Calculated properties

MgSnO2 in P4mm / rev-vdW-DF2 / volume: 15.8 Å³ per atom
Ta4Co7Ge6 in Im-3m / r2SCAN (remark: doubtful) / volume: 13.4 Å³ per atom
Al4P2BiSb in Pmm2 / PBEsol / volume: 25.0 Å³ per atom
GeSb2S2Te2 in Cm / LDA / volume: 27.8 Å³ per atom
InAuSb2 in P3m1 / PBEsol / volume: 31.2 Å³ per atom
MnAl2B6 in R-3m / PBE / volume: 8.1 Å³ per atom
Zr4TiN5 in C2/m / PBE / volume: 11.7 Å³ per atom
GaAlP2 in P3m1, at 1.5 GPa / SevenNet-l3i5+D3(BJ) (machine-learned potential) / volume: 19.9 Å³ per atom
WSSe in P-3m1, +0.75% uniaxial strain along [11-20] / GFN1-xTB (tight binding) / volume: 18.0 Å³ per atom
NaNbOH3 in P-1 / PBE / volume: 11.9 Å³ per atom
BaLa3As3S in P-6m2 / PET-OMat-S (machine-learned potential) / volume: 35.2 Å³ per atom
Mg4CdZnAs4 in Pm, -1.5% biaxial strain in the (100) plane / PBEsol / volume: 20.2 Å³ per atom
GaP in Pa-3 / GFN1-xTB (tight binding) / volume: 21.0 Å³ per atom [experiment: GaP (F-43m): volume = 20.24 Å³/atom (diffraction)]
Hg2Zn2SeSTe2 in P3m1 / optB88-vdW+U / volume: 28.7 Å³ per atom
Hf2SnO6 in P-3m1 / SevenNet-l3i5 (machine-learned potential) / volume: 11.1 Å³ per atom
TaWB2 in R-3m / MACE-MPA-0 (machine-learned potential) / volume: 11.6 Å³ per atom
Cs2NaAuCl6 in I4/mmm, at 6 GPa / SevenNet-0 (machine-learned potential) / volume: 25.8 Å³ per atom
wurtzite InSb in P63mc / PET-OMat-S+D3(BJ) (machine-learned potential) / volume: 35.1 Å³ per atom [experiment: InSb (F-43m): volume = 34.12 Å³/atom (diffraction)]
Pb2ZrSnO6 in Pmm2, +0.75% uniaxial strain along [100] / SevenNet-0 (machine-learned potential) / volume: 14.8 Å³ per atom
CdMnSeTe in R3m, +2% uniaxial strain along [0001] / PBEsol (remark: not the ground state) / volume: 29.2 Å³ per atom
In2GaAlN4 in Pm / PBE / volume: 13.4 Å³ per atom
NaLiCu2Se2 in P4mm, +1.5% uniaxial strain along [001] / PW91 / volume: 18.4 Å³ per atom
Pb2HgTe3 in Imm2 / PBE / volume: 34.5 Å³ per atom
Au2CuSn3 in C2/m, -1% uniaxial strain along [010] / PBE / volume: 22.3 Å³ per atom